crystal & symmetry & system & method & remark & net moment [μB/atom] & measured \\
\hline
rhombohedral Co4GeMn2Sb & R-3m, rhombohedral & -3% (0001) biaxial strain, out-of-plane dimension fixed & DFT (LDA) & - & 1.19 & - \\
α-iron(II) sulfate & - & - & LDA+U & - & 0.67 & - \\
monoclinic NbO6RuSr2 & C2/m, monoclinic & - & DFT-PBEsol & - & 0.10 & - \\
orthorhombic Cr2O5Sn & Cmc21, orthorhombic & - & DFT-r2SCAN & - & 0.75 & - \\
Nb2Mo2Se5Te3 & P3m1 & - & optB88-vdW & - & 0.00 & - \\
orthorhombic B2FeNi & Imma, orthorhombic & +4.5% (001) biaxial strain, out-of-plane dimension fixed & DFT-PBEsol & - & 0.21 & - \\
orthorhombic Ba2Na3O6V & Fddd, orthorhombic & - & DFT-r2SCAN & - & 0.00 & - \\
orthorhombic BCdFeO4 & Pnma, orthorhombic & - & DFT-r2SCAN & - & 0.00 & - \\
CrTaNbC3 & I4mm & - & DFT-PBE & - & 0.31 & - \\
NaCrSe2 & R-3m & -0.75% uniaxial strain along [1-100] & DFT (LDA) & - & 0.75 & unstrained NaCrSe2 (R-3m): saturation moment per atom 0.75 μB (single crystal, in a saturating field, 2 K, SQUID magnetometry) \\
tetragonal Cu3Ir3V2 & P-4m2, tetragonal & at p = 5 GPa & WC & - & 0.16 & - \\
orthorhombic Co5Fe3 & Pmm2, orthorhombic & - & DFT (LDA) & doubtful & 0.80 & - \\
orthorhombic Co4FeO7Sr & Cmc21, orthorhombic & - & DFT-r2SCAN & - & 0.31 & - \\
FeTi2As2O10 & P21/c & - & PBE+U & - & 0.27 & - \\
FeMn2Sn & Fm-3m & - & DFT-PBE & - & 2.03 & FeMn2Sn (alloy, P63/mmc): saturation moment per atom 1.045 μB (5 K, neutron powder diffraction) \\
monoclinic lithium iridate & C2/m, monoclinic & - & HSE06@PBE & - & 0.17 & - \\
chromium disulfide & - & isolated sheet & DFT-HSE06 & - & 0.72 & - \\
monoclinic CCa5Mn4O13 & Pm, monoclinic & - & PBE+U & - & 0.70 & - \\
Se4SnV & - & isolated sheet & DFT (LDA) & - & 0.00 & - \\
orthorhombic MgMnSSe & Pmm2, orthorhombic & fixed MgZnSSe cell & DFT-PBE & - & 1.25 & - \\
tetragonal O4TiV & P-421m, tetragonal & - & DFT-HSE06 & - & 0.17 & - \\
tetragonal Al2CoRh & P4/mmm, tetragonal & - & DFT-r2SCAN & - & 0.09 & - \\
monoclinic HfMoNbO8Zr & P2, monoclinic & - & DFT-PBEsol & - & 0.24 & - \\
cubic manganese & Im-3m, cubic & at p = 3 GPa & DFT-PBEsol & - & 0.66 & - \\
orthorhombic Al4CoCu2Pt & Cmmm, orthorhombic & biaxially strained by +2% in the (100) plane & DFT (LDA) & - & 0.02 & - \\
BrFeMnP & - & isolated sheet & DFT-PBEsol & - & 0.92 & - \\
trigonal Au2FeO4Sc & P-3m1, trigonal & - & DFT-PBE & not the ground state & 0.61 & - \\
TaFe2Al & Fm-3m & on the lattice of CrFe2Al & DFT-PBEsol & - & 0.00 & - \\
tetragonal MnNi4 & I4/mmm, tetragonal & - & DFT-PBEsol & - & 1.12 & Ni0.8Mn0.2 (alloy): saturation moment per atom 0.43 μB (96 K, at elevated temperature, not extrapolated to 0 K, magnetization) \\
HfV3O8 & C2/m & - & DFT-r2SCAN & - & 0.25 & - \\
rhombohedral FeNi3 & R-3m, rhombohedral & biaxially strained by +3% in the (0001) plane & LAK & - & 1.30 & unstrained Fe0.25Ni0.75 (Pm-3m): saturation moment per atom 1.22 μB (single crystal, 300 K, atomically ordered, volume magnetization) \\
hexagonal MoS4V & P-6m2, hexagonal & biaxially strained by -2.4% in the (0001) plane & DFT (LDA) & - & 0.00 & - \\